{"formula": "ZrBaPI", "sg": "R3m, rhombohedral", "case": "-1.6% biaxial strain parallel to (10-10)", "xc": "PBEsol", "volume [Å³ per atom]": 27.7}
{"formula": "Nb3CN2", "sg": "P-6m2", "case": "-3% biaxial strain in the (0001) plane", "xc": "PET-OMat-S (machine-learned potential)", "volume [Å³ per atom]": 10.8}
{"formula": "Ga2PSb", "sg": "P3m1, trigonal", "case": "-1% biaxial strain parallel to (0001)", "xc": "PBE", "volume [Å³ per atom]": 24.8}
{"formula": "GaSb", "sg": "I4mm, tetragonal", "case": "P = 1.5 GPa", "xc": "optB88-vdW", "lowest optical phonon at the zone centre (negative if imaginary) [cm⁻¹]": 118.0}
{"formula": "BaTiO3", "sg": "Amm2", "xc": "r2SCAN", "remark": "doubtful: it includes the strain energy of another functional's geometry", "energy relative to the P4mm structure [meV/atom]": -0.80}
{"formula": "SnCdSe2", "sg": "P-6m2, hexagonal", "case": "P = 3 GPa", "xc": "r2SCAN+rVV10", "density of states within about 0.2 eV of the Fermi level [states/eV per atom]": 0.341}
{"formula": "TaBiPb2O6", "sg": "P4/mmm, tetragonal", "case": "P = 12 GPa", "xc": "PBE", "change in volume [%]": -8.258}
{"formula": "wurtzite GaP", "sg": "P63mc", "case": "+3% biaxial strain in the (0001) plane", "measured": "unstrained GaP (F-43m): volume = 20.24 Å³/atom (diffraction)", "xc": "PET-OMat-S (machine-learned potential)", "volume [Å³ per atom]": 22.0}
{"formula": "Fe2SbPSe6", "case": "sheet, on the lattice of Mn2SbPSe6", "xc": "PBEsol", "remark": "doubtful", "work function [eV]": 4.61}
{"formula": "NiCu2S3", "sg": "P-6m2, hexagonal", "xc": "PBE", "net moment [μB per atom]": 0.06}
{"formula": "Nb2Sr2O7", "sg": "Cmc21, orthorhombic", "case": "(100) plane strained biaxially by -1.5%, remaining dimensions unchanged", "xc": "PBEsol", "energy relative to the unstrained cell [meV/atom]": 4.713, "mean in-plane stress, positive in tension [GPa]": -3.378}
{"formula": "InScY2N4", "sg": "I-4m2, tetragonal", "case": "+4.5% biaxial strain parallel to (001)", "xc": "PBE", "energy relative to the unstrained cell [meV/atom]": 42.42, "mean in-plane stress, positive in tension [GPa]": 9.948}